Simulation summary

Calculations on alpha-CuInSe2 with HSE06 yield a calculated band gap of 0.75 eV. When it is measured, the band gap is 1.04 eV (chalcopyrite, single crystal, 300 K, spectroscopic ellipsometry). With rev-vdW-DF2, we obtain for orthorhombic HoSeF in No. 62 a ρ of 6.90 g/cc and a signed distance to the hull of all other phases (positive above) of 15 meV per atom.